PBE+D3(BJ) predicts that an ultrathin sheet of TiSSe (P6_3mc) (5 layers thick) (remark: doubtful) has a work function of 5.4 eV.
PBE+D3(BJ) predicts that a sheet of CdSnS2 (R3m) (1 layer) (remark: doubtful) has an electron affinity of 4.6 eV.
MACE-MPA-0 (machine-learned potential) gives Sc2AlInO6 (R3) a shear modulus (Hill average) of 82.39 GPa, a Young's modulus (Hill average) of 213.5 GPa, a highest zone-centre vibration of the computed cell of 634.0 cm⁻¹, an energy of mixing from ScInO3 and ScAlO3 in the R3c structure of 25.34 meV/atom, a Poisson's ratio (Hill average) of 0.296 and a longitudinal speed of sound in a polycrystal of 7.713 km/s.
DFT (PBE) gives a (001) film of Te (about 10 Å thick) a work function of 4.4 eV.
DFT (PBEsol) gives orthorhombic NiGe (Pnma) a theoretical band gap of 0.0 eV.
DFT (PBEsol) predicts that the (010) surface of CGeSi4 (Imm2) (5.4 Å slab) has a mean distance to the nearest neighbour of 2.141 Å, a distance between the film's outermost nuclei of 4.548 Å and a shortest distance between two atoms of 1.879 Å.
DFT (PBE) gives the (10-10) surface of TiO (P-62m) (16.0 Å film) a theoretical band gap of 0.0 eV.
PBE+D4 gives the neutral Cd vacancy (next to 8 Cd) in NaCd3 (Fm-3m) (supercell of 32 atoms, under cadmium-rich conditions) (remark: doubtful: it includes the strain energy of another functional's geometry) a formation energy of 1.1 eV.
AM05 predicts that the neutral Ti vacancy (next to 3 C and 3 N) in Ti3CN2 (P-3m1) (calculated in a cell of 24 atoms) has a density of states within about 0.4 eV of the Fermi level of 0.241 states/eV per atom.
DFT (PBEsol) gives delta-NbNi3 a density of states within about 0.4 eV of the Fermi level of 0.662 states/eV per atom.
DFT (r2SCAN) predicts that MgSc2S4 (I4_1/amd) has a lattice constant a of 7.541 Å and a lattice constant c of 10.66 Å.
PET-OMat-S (machine-learned potential) predicts that Li2PdH4 (I4/mmm) has a volume of 9 Å³ per atom.
DFT (PBEsol) predicts that Lu2Zn17 (R-3m) has a lattice constant a of 8.738 Å and a lattice constant c of 12.87 Å. Experiment gives Lu2Zn17 (R-3m) a = 8.922, c = 13.102 Å (diffraction structure determination).
PET-MAD-S 1.6 (machine-learned potential) predicts that a neutral Mo-on-Ta antisite (next to 6 N) in Mo2Ta2CN3 (P3m1) (32-atom cell, from the pure elements) has a formation energy of 1.2 eV.
rVV10 predicts that neutral interstitial F in GaGe2SbTe5 (P3m1) (36-atom simulation cell, with respect to the elemental phases) has a formation energy of -2.5 eV.
LDA (VWN) gives ScGeSbTe4 (R3m) a density of states within about 0.4 eV of the Fermi level of 0.157 states/eV per atom.
DFT (PBE) predicts that the (11-20) surface of WC-type NbN (P-6m2) (7.3 Å slab) has a work function of 3.6 eV. In the lab, NbN (phase not stated) shows a work function of 3.92 eV.
PBE+D3(BJ) predicts that Bi at the Se position (site 1 of 4) in TiMoS2Se2 (P3m1) (site fraction 1/12) has a lattice constant a of 3.293 Å, a lattice constant c of 24.67 Å, a mean distance from the doped site to its 3 nearest neighbours of 2.882 Å and a change in volume per atom of 1.282 %.
PET-OMat-S (machine-learned potential) gives the (11-20) surface of In3Al2P5 (R3m) (6.1 Å film) a surface energy of 0.7 J/m².
PBE+D3(BJ) predicts that an ultrathin sheet of Pt2SSe2Te (P3m1) (1L) has a formation energy of -0.3 eV per atom.
DFT (PBE) predicts that Co3Pd (Pm-3m) has a volume of 12 Å³ per atom.
DFT (PBEsol) gives the (010) surface of GeSi3 (Pmn21) (7.8 Å film, hydrogen-capped) a surface energy relative to the bulk and H2 molecules of 0.243 J/m².
DFT (PBE) gives neutral Sn on the Ge site (site 3 of 7) in SnGe7 (Pmm2) (supercell of 32 atoms, under tin-rich conditions) a formation energy of 0.3 eV.
PBE+D3(BJ) predicts that an ultrathin sheet of Hf2SSeTe2 (Pm) (2 layers thick) (remark: doubtful) has a work function of 4.8 eV.